[r2SCAN] Lu2OSeF2 (space group R-3m), -1% equibiaxial strain in (11-20): average volume per atom = 14.6 Å3/atom
[TPSSh] Au3TaTe4 (space group P-43m): theoretical E_gap = 1.74 eV
[evGW@r2SCAN] CsBiSTe (space group R3m): theoretical E_gap = 2.17 eV
[revTPSS] TiCr2 (space group Fd-3m), -3% biaxial strain in the (001) plane: average volume per atom = 12.6 Å3/atom; vs experiment: unstrained TiCr2 (P63/mmc): volume = 14.05 Å³/atom (diffraction)
[PBEsol] scandium yttrium aluminum oxide (ScY2AlO6) (space group C2/m): formation energy from the elements = -3.47 eV atom⁻¹
[r2SCAN+D3(BJ)] Sn2S3Te (space group C2/m): D(E) averaged from about 0.4 eV below to about 0.4 eV above EF = 0.096 states/eV per atom, highest zone-center phonon frequency of the computed cell = 317.3 1/cm
[N12] InPS2Se2 (space group P1) (remark: doubtful): hole conductivity effective mass (directional harmonic mean) = 0.849 m₀
[r2SCAN+D3(BJ)] Ca2PF (space group Pmmn), +3% equibiaxial strain in (001): E_strain = 12.30 meV atom⁻¹, mean in-plane stress (negative in compression) = 2.967 GPa